compound	symmetry	system	method	remark	result	lab value
monoclinic FrAgCu2Se2	C2/m, monoclinic	under biaxial strain of -1% in the (010) plane	r2SCAN+D3(BJ)	without LO-TO splitting	maximum zone-center phonon frequency (no LO-TO splitting) 331 1/cm	-
zinc-blende BeSe	-	at 20 GPa	LDA	-	calculated direct band gap 4.894 eV	BeSe (zincblende, F-43m) at ambient pressure: smallest direct gap 5.5 eV (direct gap at zone centre)
InSnBi	F-43m	on the lattice of AgSnBi	sX-LDA	-	calculated bandgap energy 0.00 eV	-
tetragonal MgZnGeS4	I-4, tetragonal	[110] axis strained by +2.4%, remaining dimensions unchanged	PBEsol	-	strain energy 2.915 meV/atom; stress along the uniaxial loading direction (positive for tension) 1.797 GPa	-
triclinic BaBSe3	P1, triclinic	-	PBEsol	-	Debye characteristic temperature from elastic data 175.8 K; hole effective mass (harmonic mean over directions) 2.124 m_e	-
tetragonal BaSc2O2	I4/mmm, tetragonal	-	r2SCAN-L	-	density of states N(E) averaged over approximately EF ± 0.2 eV 0.432 states/eV per atom	-
cubic MgInCl3	Pm-3m, cubic	-	HSE06+BSE	-	BSE refractive index at 589 nm 2.265	-
cubic HfMnAuRh	F-43m, cubic	-	LDA	-	volume 15.8 Å^3/atom	-
rhombohedral Ca3Al2Te6	R3, rhombohedral	-3% biaxial strain parallel to (0001), zero out-of-plane strain	PBEsol	-	lowest ω_opt(Γ) (< 0 if imaginary) 30.84 1/cm	-
ScCd2	P6/mmm	-	BEEF-vdW	-	volume 22.6 Å^3/atom	-
hexagonal CaInAsO	P6_3mc, hexagonal	-	TPSSh	-	volume 21.5 Å^3/atom	-
orthorhombic Zn2PtO4	Cmmm, orthorhombic	-	PBEsol	-	formation energy per atom -1.03 eV atom⁻¹	-
trigonal BaLaAu2Sn2	P-3m1, trigonal	ε_[0001] = +1.5%, uniaxial	PBEsol	-	volume 27.8 Å^3/atom	-
cubic TaRhAgCu	F-43m, cubic	-	AM05	-	volume 14.8 Å^3/atom	-
Ba2AuN	R-3m	-	r²SCAN	doubtful	hole effective mass (harmonic mean over directions) 0.545 m_e	-
SnGeO4	Pmmm	-	LDA	without LO-TO splitting	maximum zone-center phonon frequency (no LO-TO splitting) 845 1/cm	-
cubic Mg7Ga	Fm-3m, cubic	-	PBEsol+D3	-	volume 20.8 Å^3/atom	-
rhombohedral Sn7S5Se2	R-3m, rhombohedral	-	B3LYP+SOC	-	volume 27.2 Å^3/atom	-
TiIr2In	P4/mmm	-	HSE06	doubtful: it includes the strain energy of another functional's geometry	formation energy per atom -0.63 eV atom⁻¹	-
orthorhombic Sc3CoPd2Ag3Zn3	Imm2, orthorhombic	-	r²SCAN	-	average distance from Co to its 8 nearest neighbors 2.727 Å	-
cubic CrPdFe4	F-43m, cubic	-	HSE06	-	density of states N(E) averaged over approximately EF ± 0.4 eV 0.336 states/eV per atom; spin polarization near EF -18.17 %; max. atomic spin moment ms 3.866 Bohr magnetons	-
tetragonal CaFe2Al3	P4/mmm, tetragonal	-	r2SCAN+rVV10	doubtful: it includes the strain energy of another functional's geometry	formation energy per atom -0.15 eV atom⁻¹	-
rhombohedral In2Ga2Al3N7	R3m, rhombohedral	-	AM05	-	calculated direct band gap 0.768 eV	-
monoclinic K2LuAlO4	P2/m, monoclinic	-	r²SCAN	-	volume 13.3 Å^3/atom	-
triclinic Si4SeS5O2	P1, triclinic	-	r²SCAN	-	electron band mass 0.62 m_e	-
trigonal HgCd3STe3	P3m1, trigonal	-	Stillinger-Weber (force field)	without LO-TO splitting	maximum zone-center phonon frequency (no LO-TO splitting) 334 1/cm	-
K2NiF4-type Ba2SnO4	-	under biaxial strain of -1.6% in the (001) plane	r²SCAN	-	volume 16.1 Å^3/atom	unstrained Ba2SnO4 (I4/mmm): volume 16.17 Å³/atom (diffraction)
cubic CoS	F-43m, cubic	-	HSE06	-	volume 14.7 Å^3/atom	CoS (P63/mmc): volume 12.66 Å³/atom (diffraction)
orthorhombic KAlO2	Pna2_1, orthorhombic	-	HSE06	-	crystal density 2.780 g cm⁻³; mean NN distance 2.002 Å; length of lattice vector a 5.531 Å; b-axis lattice constant 7.683 Å; c-axis length 5.514 Å; mean bond length between the K site and its 4 nearest neighbours 2.745 Å	-
trigonal KIrSe2	P-3m1, trigonal	-	r2SCAN+D3(BJ)-ATM	-	lowest ω_opt(Γ) (< 0 if imaginary) 103.5 1/cm; mean electronic dielectric constant ε∞ 8.769; static refractive index n(0) averaged over directions 2.961	-
LuAuGe	P63mc	+2% uniaxial strain along [1-100], other dimensions held	PBEsol	-	mean NN distance 2.726 Å; minimum first-shell coordination distance d_min of Lu 2.912 Å; longest center-to-vertex distance in the Lu coordination polyhedron 3.512 Å	-
orthorhombic SiH3Br	Pmn2_1, orthorhombic	-	HSE06+D3	-	calculated bandgap energy 5.76 eV	-